[PBE+D4] wurtzite boron nitride, biaxial ε_∥ = -2.4%, (0001) plane: lowest optical-branch frequency at the BZ center (negative for an imaginary mode) = 477.3 cm^-1
[PET-MAD-S 1.6 (machine-learned potential)] Sn3CSi (No. 160) (remark: without LO-TO splitting): top zone-centre optical mode = 750 cm^-1
[DFT-PBE] TiSnO4 (Pnc2), -2.4% uniaxial strain along [010]: calculated lowest direct band-gap energy E_dir = 2.832 eV
[EAM (force field)] Ni4PdCo2Fe (No. 115): c44 = 100.2 GPa, VRH Poisson's ratio = 0.330, v_L (polycrystal) = 5.145 km/s, polycrystalline transverse sound velocity = 2.592 km/s, Θ_D (elastic) = 382.1 K
[r²SCAN+D3(BJ)] HfTaSe4 (No. 187), in the TaMoSe4 lattice: average DOS within approximately ±0.2 eV of the Fermi level = 0.395 states/eV per atom
[DFT-PBE] Al2Ni3 (No. 123): total magnetic moment per atom = 0.02 μB per atom
[rigid-ion Morse (force field)] Zn4MgO5 (No. 160) (remark: without LO-TO splitting): top zone-centre optical mode = 697 cm^-1
[DFT-PBEsol] WTiO4 (Cmmm), +1% uniaxial strain along [001]: volume = 10.8 Å³/atom
[PBE+U] Nb2FeCrO8 (No. 44): volume = 11.5 Å³/atom
[SevenNet-0 (machine-learned potential)] Ge2ZrTiO6 (No. 25) (remark: without LO-TO splitting): top zone-centre optical mode = 885 cm^-1
[SevenNet-l3i5 (machine-learned potential)] SiWO5 (No. 107) (remark: without LO-TO splitting): top zone-centre optical mode = 1019 cm^-1
[DFT (r2SCAN)] hexagonal WO3 (P6/mmm): calculated lowest direct band-gap energy E_dir = 1.732 eV; vs lab value: WO3 (P21/c): smallest direct gap = 3.5 eV (direct optical gap, photoelectrochemical)
[DFT-PBE] hexagonal tungsten disilicide (No. 181): unit-cell edge length a = 4.619 angstrom, unit-cell parameter c = 6.651 angstrom, crystallographic density D_x = 9.731 g cm⁻³, average nearest-neighbour interatomic distance = 2.581 angstrom; vs lab value: a = 4.614, c = 6.414 Å (CrSi2 type, hexagonal, 300 K), density = 10.12 g/cm³ (CrSi2 type (C40), X-ray density)
[DFT (LDA)] AlGaB2N4 (No. 44): calculated energy gap = 1.82 eV
[DFT-PBE] Na7AgO4 (No. 166) (remark: doubtful: it includes the strain energy of another functional's geometry): enthalpy of formation = -0.89 eV per atom
[DFT-PBE] MnP-type platinum monogermanide (No. 62) (remark: doubtful: it includes the strain energy of another functional's geometry): enthalpy of formation = -0.45 eV per atom; vs lab value: formation enthalpy = -91 kJ/mol (by direct synthesis calorimetry)
[LAK] GeSSe, two-dimensional crystal, under an in-plane biaxial strain of +1.5%: strain-induced change in total energy = 5.874 meV atom⁻¹, average in-plane stress (tensile positive) = 1.543 N/m
[PET-OMat-S (machine-learned potential)] Pt2Fe3Re3 (No. 38): volume = 13.7 Å³/atom
[DFT-PBEsol] Cu7Mo3Ti3 (No. 160): average DOS within approximately ±0.4 eV of the Fermi level = 1.031 states/eV per atom
[optB88-vdW] HfTe2 (hafnium ditelluride) (No. 164), in the PdTe2 lattice: lowest optical-branch frequency at the BZ center (negative for an imaginary mode) = 133.8 cm^-1
[MACE-MPA-0 (machine-learned potential)] SnSi3CGe3 (No. 8), ε_biax = -2.25% in the (001) plane, all other strains zero: strain-induced change in total energy = 9.512 meV atom⁻¹, average in-plane stress (tensile positive) = -3.841 GPa
[PET-OMat-S (machine-learned potential)] SnHfS4 (No. 115): c11 = 83.53 GPa, c12 = 114.1 GPa, c13 = 40.76 GPa, c33 = 72.89 GPa, c44 = -35.63 GPa
[DFT-PBEsol] GaSc2N3 (No. 6): mean distance between the scandium site and the 4 closest atoms = 2.081 angstrom
[DFT-PBE] BiPbMnBa (No. 44): electronic DOS g(E_F) = 0.681 states/eV per atom, highest spin magnetic moment among all atomic sites = 3.886 μB, spin polarisation near the Fermi level = -0.90 %